Computed values

* GdB6 [Pm-3m]: r2SCANh Gd spin moment 7.06 μB [lab value: ordered moment 6.9 μB (for Gd, by neutron diffraction)]
* GdPdBi [F-43m]: r2SCAN meta-GGA Gd spin moment 7.07 μB
* LiGdF4 [I41/a]: PBE+D3 Gd spin moment 6.82 μB
* Gd(NO3)(OH)2 [P2_1]: r2SCANh Gd spin moment 6.91 μB